PBEsol gives Re2Cr (space group P-3m1) a calculated band gap of 0.00 eV.
PBEsol gives Rb3Au3Sb2 (space group R-3m) a lattice constant a of 6.394 Å and a lattice constant c of 21.87 Å. In experiments on it, a = 6.443, c = 21.69 Å (diffraction).
PBE gives a (110)-cut slab of BCV2 (~8 Å slab cut parallel to {100} of the cubic parent structure, with Ti occupying the outermost V sites) a density of states within about 0.2 eV of the Fermi level of 0.333 states/eV per atom.
SCAN predicts that a two-dimensional (2D) nanosheet of Bi3O2S4Sb (remark: doubtful: it includes the strain energy of another functional's geometry) has an energy of mixing from Sb2OS2 and Bi2OS2 as such sheets of -25.48 meV/atom.
r2SCAN+rVV10 predicts that SnPt2Se6 (space group R-3) has a density of states within about 0.4 eV of the Fermi level of 0.132 states/eV per atom.
PBE predicts that the AsGaInP (11-20) surface (space group R3m) (8.3 Å thick film) has an ionization potential of 5.12 eV.
rev-vdW-DF2 gives MoNbS5Se3Sn2 (space group Cm) (remark: doubtful: the cell and its end members may not have kept one structure) an energy of mixing from Nb2Sn2S5Se3 and Mo2Sn2S5Se3 in the Cm structure of -4.021 meV/atom.
PBEsol predicts that the (11-20) surface of InGaAlSb3 (space group P3m1) (6.7 Å film) has an electron affinity of 4.72 eV.
RPBE predicts that the CNNb2 (100) surface (space group C2/m) (6.7 Å thick film) has a work function of 2.94 eV.
LDA predicts that Va_S^{0} in PdSSe (space group P2_1/c) (24-atom supercell, elemental reference states) (remark: doubtful: it includes the strain energy of another functional's geometry) has a formation energy of 2.69 eV.
LDA gives Va_Ag^{0} in AgLi3 (space group Fm-3m) (32-atom simulation cell) a mean outward shift of the defect site's first shell of neighbours of -0.047 Å and a largest shift of a host atom of 0.189 Å.
SevenNet-l3i5 (machine-learned potential) predicts that CeSnO4 (space group I41/amd) has a shear modulus (Hill average) of 30.93 GPa, a Young's modulus (Hill average) of 86.03 GPa, an elastic constant C11 of 206.9 GPa, an elastic constant C12 of 68.01 GPa, an elastic constant C13 of 99.21 GPa and an elastic constant C33 of 249.1 GPa.
r2SCAN gives the (10-10) surface of Ta5NbN6 (space group P-62m) (4.5 Å film) a work function of 4.66 eV.
SCAN predicts that BaSrRu2O6 (space group Imm2) (remark: doubtful: it includes the strain energy of another functional's geometry) has a formation energy of -1.98 eV per atom.
PBEsol gives O_N in CNZr2 (space group P-6m2) (1 out of 8) a lattice constant a of 3.215 Å, a lattice constant c of 10.97 Å, a mean distance from the doped site to its 8 nearest neighbours of 2.441 Å and a change in volume per atom of 0.036 %.
HSE06@PBE gives GeSnO4 (space group P21/c) a calculated smallest direct gap of 2.472 eV.